Computed values

crystal	symmetry	system	theory	calculated lowest direct band-gap energy E_dir [eV]	lab value
BaCuAs	I41md	-	r²SCAN	0.265	-
RbHgNO3Cl2	No. 194	-	HSE06	5.040	-
87R-SiC	R3m	+1.5% uniaxial strain along [1-100], other dimensions held	GFN1-xTB (tight binding)	2.975	unstrained SiC (3C, F-43m): smallest direct gap = 6.0 eV (298 K)
Hf3ZrO8	P-4m2	-3% biaxial strain in the (110) plane, other dimensions held	GW (G₀W₀@PBE)	5.929	-
In2Al5P3Sb4	No. 160	-	r²SCAN	0.195	-
Y2ScGaN4	No. 47	-	r2SCAN+rVV10	0.856	-
In3AlP3As	No. 6	-	HSE03	1.386	-
Ag6Si2O7	No. 12	-	HSE06	1.458	-
Bi2WO6	No. 41	-3% biaxial strain in the (001) plane	PBEsol	1.814	-
Hf3SiO8	No. 121	-	HISS+SOC	7.458	-
LuScO3	No. 160	-	LAK	3.896	-
Heusler TiFe2Si	-	-	r²SCAN	0.814	TiFe2Si (full Heusler L2_1, Fm-3m): band gap = 0.4 eV (film, 300 K, optical absorption)
SnPt2S4Se2	No. 156	+1.5% biaxial strain in the (0001) plane, other dimensions held	LDA	0.883	-
wolframite-type InVO4	No. 13	+1% biaxial strain in the (100) plane	PBE0	3.698	-
Li3PO4	No. 62	+2% biaxial strain in the (010) plane	r²SCAN	6.507	unstrained Li3PO4 (Pnma): optical gap = 8.16 eV (single crystal, 293 K, optical absorption edge at K = 100 cm-1)
Sn2TiO4	No. 135	+3% uniaxial strain along [110]	HSE06	2.069	unstrained Sn2TiO4 (P42/mbc): band gap = 1.5 eV (powder, surface photovoltage spectroscopy)